Calculated properties

orthorhombic FeCoPtNi (Pmmm, No. 47), at 1.5 GPa | WC | net magnetization 1.4 μB per atom [expt.: Fe0.25Co0.25Ni0.25Pt0.25 (alloy, Fm-3m) at ambient pressure: saturation moment per atom 1.456 μB (50 K, isothermal magnetization curve)]
rhodochrosite (manganous carbonate) (R3̄c, No. 167), +3% shear strain between [0001] and [11-20] | DFT (LDA) (remark: not the ground state) | net magnetization 1.0 μB per atom
tetragonal Fe₂PdNi (P4/mmm, No. 123), +3% biaxial strain in the (001) plane, other dimensions held | vdW-DF-C09 | net magnetization 1.7 μB per atom
tetragonal SrMnPb₂ (I4/mmm, No. 139) | PW91 (remark: not the ground state) | net magnetization 0.9 μB per atom
trigonal Ba₂TiVS₆ (P3̄m1, No. 164), -2% biaxial strain in the (0001) plane | DFT (PBE) | net magnetization 0.0 μB per atom
MgFe2O4 (Fd-3m), on the lattice of MnFe2O4 | DFT (PBE) | net magnetization 1.3 μB per atom [expt.: unstrained MgFe2O4 (spinel, Fd-3m): saturation moment per atom 0.157 μB]
rhombohedral CaY₂CrO₆ (R3̄, No. 148), -3% biaxial strain in the (0001) plane, other dimensions held | DFT (PBEsol) | net magnetization 0.2 μB per atom
rhombohedral ScBiMn₂O₆ (R3, No. 146), +3.6% uniaxial strain along [0001], other dimensions held | DFT (PBEsol) | net magnetization 0.8 μB per atom
orthorhombic CoCu (Pmmn, No. 59), on the lattice of PtCu | DFT (PBEsol) | net magnetization 0.9 μB per atom
orthorhombic MnCoNi₆ (Pmm2, No. 25), +1% uniaxial strain along [010] | DFT (PBEsol) | net magnetization 1.1 μB per atom
rhombohedral Mn₂CoAgSb₂ (R3m, No. 160), -2% uniaxial strain along [11-20] | DFT (PBE) | net magnetization 1.3 μB per atom
monoclinic BaScMn₄O₇ (C2, No. 5) | PBE+U | net magnetization 0.0 μB per atom
thortveitite-type dimanganese diphosphate, +0.5% biaxial strain in the (100) plane | DFT (r2SCAN) | net magnetization 0.9 μB per atom
shandite Co₃Sn₂S₂, -1% biaxial strain in the (0001) plane | PBE+rVV10L+U | net magnetization 0.4 μB per atom [expt.: unstrained Co3Sn2S2 (shandite, R-3m): saturation moment per atom 0.1329 μB (magnetometry)]
NbFeCo3Cu3 (P-4m2) | DFT (PBE) | net magnetization 0.6 μB per atom
CrFe2 (Fmmm) | rSCAN (remark: not the ground state; doubtful) | net magnetization 1.4 μB per atom
Fe6Zn2BN (P4/mmm) | DFT (r2SCAN) | net magnetization 1.4 μB per atom
cubic SrZrFe₄ (F4̄3m, No. 216) | DFT (r2SCAN) | net magnetization 1.3 μB per atom
cubic Cs₂VPbI₆ (Fm3̄m, No. 225) | DFT (PBE) | net magnetization 0.3 μB per atom
Co3Cu4Pt (P3m1) | WC | net magnetization 0.6 μB per atom
FePd2Pt (Pmmm), +0.8% uniaxial strain along [010] | DFT (PBEsol) | net magnetization 1.0 μB per atom
hexagonal manganese monophosphide (P6₃/mmc, No. 194) | LAK | net magnetization 1.4 μB per atom [expt.: MnP (Pnma): saturation moment per atom 0.6 μB]
orthorhombic Hf₂ZrVO₈ (Pmm2, No. 25) | DFT (PBE) | net magnetization 0.1 μB per atom
orthorhombic Be₃CuO₄ (Amm2, No. 38) | r2SCAN+rVV10 | net magnetization 0.1 μB per atom